Computed values

crystal; space group; system; theory; remark; ionization potential (IP) [eV]; lab value
CrMn2O6; -; sheet; HSE06; -; 9.25; -
indium antimonide; -; film, in (110) orientation,, roughly 11 angstroms thick; GGA-PBEsol; -; 4.54; -
β-quartz-type beryllium fluoride; -; (10-11) surface, 6.6 Å thick film; PBE+D3(BJ); -; 9.34; -
AuLaO2; R-3m, No. 166; (11-20) surface, 5.8 Å thick film; HSE03; -; 4.58; -
SnSc2O5; Cmcm, No. 63; (001) surface, 5.2 Å thick film; LDA; -; 5.08; -
ScInN2; P4/mmm; (110) surface, 9.1 Å film; PBE0; doubtful: the step to a band edge, which was taken from another method's bands, may not hold here; 4.52; -
SnBiSbTe4; R3m; sheet, 1 layer; WC; doubtful; 5.04; -
ordered CdS0.5Se0.5; P6_3mc, No. 186; (10-10) surface, 7.3 Å thick film; r²SCAN; -; 5.92; -
indium(I) iodide; Cmcm, No. 63; (100) surface, 9.5 Å thick film; PBE0@PBE; -; 5.91; -
yttrium orthoaluminate; R-3c, No. 167; (11-20) surface, 10.6 Å thick film; HSE06@PBE; -; 7.74; -
lithium nitride hydride; I4_1/a, No. 88; (001) surface, 12.3 Å thick film; r²SCAN; -; 2.43; -
orthorhombic magnesium germanium nitride; -; (100) surface, 10.9 Å thick film; LDA; -; 5.10; -
SnGeBi4Se4Te4; -; sheet; r²SCAN; doubtful; 4.95; -
HfTiO4; P21212; (010) surface, 5.1 Å film; revPBE; -; 6.44; -
2H-WS2; P63/mmc; sheet, 1 layer; optB88-vdW; -; 5.92; WS2 (R3m): ionisation energy 5.74 eV (film, 1 layer)
lead(II) oxide; Pmn2_1, No. 31; nanosheet, 1-layer slab; PBE+D3(BJ); -; 4.71; -
AlInPSb; R3m, No. 160; (11-20) surface, 6.4 Å thick film; GGA-PBE; -; 5.10; -
AgLiCl2; R-3m; (10-10) surface, 8.6 Å film; revTPSS; -; 5.89; -
BiSbSe2Te; R-3m, No. 166; nanosheet, 3-layer; PBE+D3(BJ); -; 5.20; -
InScSb2Te6; -; neutral In_{Sb} (site 1 of 2) in a sheet, 20 atoms/cell; HSEsol; doubtful; 5.40; -
lithium zinc phosphide; -; film, in (110) orientation,, roughly 8 angstroms thick; PBEsol+D3(BJ); -; 4.05; -
AgPAsI; Pmm2, No. 25; (110) surface, 5.5 Å thick film; r²SCAN; -; 4.90; -
alpha-LiFeO2-type lithium indium oxide; -; (110) surface, 7.7 Å thick film; GGA-PBEsol; -; 5.24; -
orthorhombic tridymite (silica); C222_1, No. 20; (110) surface, 13.1 Å thick film; GGA-PBEsol; -; 6.46; SiO2 (amorphous): ionisation energy 9.4 eV
beta-InSe; P63/mmc; sheet, 3 layers; PBE+D3(BJ); -; 5.51; -
Al2GeSiO7; Cm, No. 8; (010) surface, 7.9 Å thick film; PBE+D3(BJ); -; 7.38; -
chalcopyrite copper aluminum ditelluride; -; (110) surface, 6.4 Å thick film; HSE06; -; 5.65; -
rutile-type zirconium dioxide; -; (100) surface, 9.7 Å thick film; LDA; -; 7.88; -
LiMgP; P-62m, No. 189; (10-10) surface, 17.0 Å thick film; RPBE; -; 3.72; -
ZnHgCdS3; P3m1, No. 156; (11-20) surface, 6.0 Å thick film; GGA-PBE; -; 5.83; -
ZrS3; -; sheet; vdW-DF2; -; 6.25; -
HfVO4; Cmmm; (100) surface, 6.5 Å film; GGA-PBE; -; 6.39; -